Simulation summary

formula; space group; functional; remark; result; experiment
orthorhombic BaTaO2N; No. 26; DFT-PBEsol; -; "computed E_g (direct) 1.10 eV; computed band gap including spin-orbit coupling 1.04 eV"; BaTaO2N (cubic perovskite, Pm-3m): band gap 1.8 eV (powder, diffuse reflectance)
rhombohedral PN2H; No. 146; hybrid DFT (HSE06); -; computed E_g (direct) 6.90 eV; -
rhombohedral MgSc2O4 (magnesium scandium oxide); No. 160; hybrid DFT (HSE06); -; computed E_g (direct) 5.89 eV; -
HoCuSnCl6; R3; r2SCANh; 4f levels left out; computed E_g (direct) 3.61 eV; -
Li2Pb2Te3; R-3m; hybrid DFT (HSE06); -; computed E_g (direct) 1.68 eV; -
TaNbSe2Cl2; P3m1; hybrid DFT (HSE06); -; computed E_g (direct) 1.56 eV; -
Rb4CdSb2; R-3m; hybrid DFT (HSE06); -; computed E_g (direct) 1.40 eV; -
cubic La3ThO4F5; No. 215; hybrid DFT (HSE06); -; "computed E_g (direct) 6.23 eV; computed band gap including spin-orbit coupling 6.05 eV"; -
PtGeAs; P21/c; hybrid DFT (HSE06); -; "computed E_g (direct) 0.51 eV; computed band gap including spin-orbit coupling 0.20 eV; mass density 10.55 g/cc"; -
orthorhombic Tl2HgS2 (thallium mercury sulfide); No. 61; hybrid DFT (HSE06); -; "computed E_g (direct) 1.83 eV; computed band gap including spin-orbit coupling 1.62 eV"; -
tetragonal Yb2BeSi2O7; No. 113; DFT (r2SCAN); -; computed E_g (direct) 0.07 eV; -
orthorhombic Cs-Cd-Sn compound Cs2CdSn4; No. 44; hybrid DFT (HSE06); -; computed E_g (direct) 1.43 eV; -
Ba(NO2)Cl; Pmmn; hybrid DFT (HSE06); -; computed E_g (direct) 3.81 eV; -
CdSiSe3; I-42d; hybrid DFT (HSE06); -; computed E_g (direct) 2.89 eV; -
cubic BaPbSi2O6; No. 225; hybrid DFT (HSE06); -; "computed E_g (direct) 3.79 eV; mass density 7.90 g/cc; signed distance to the hull of all other phases (positive above) 512 meV atom⁻¹"; -
ThO2; Pnma; hybrid DFT (HSE06); -; computed E_g (direct) 5.04 eV; ThO2 (Fm-3m): band gap 5.5 eV (approximate)
rhombohedral La2MnPdO6 (lanthanum manganese palladium oxide); No. 148; hybrid DFT (HSE06); -; computed E_g (direct) 2.18 eV; -
tetragonal Ca3BN3; No. 123; hybrid DFT (HSE06); -; "computed E_g (direct) 1.43 eV; mass density 2.80 g/cc; signed distance to the hull of all other phases (positive above) -41 meV atom⁻¹"; -
half-Heusler TiPtGe; No. 216; hybrid DFT (HSE06); -; computed E_g (direct) 2.55 eV; -
NaCdSb; Pnma; hybrid DFT (HSE06); -; computed E_g (direct) 0.63 eV; -
orthorhombic ZrBr2Cl2; No. 65; hybrid DFT (HSE06); -; computed E_g (direct) 2.71 eV; -
orthorhombic BaAg2GeSe4; No. 23; r2SCAN+rVV10; -; computed E_g (direct) 0.39 eV; band gap 1.57 eV (298 K, diffuse reflectance)
tetragonal Mg6SbPN2; No. 121; hybrid DFT (HSE06); -; "computed E_g (direct) 1.96 eV; computed band gap including spin-orbit coupling 1.87 eV"; -
tychite (Na6Mg2(CO3)4(SO4)); -; hybrid DFT (HSE06); -; computed E_g (direct) 6.58 eV; -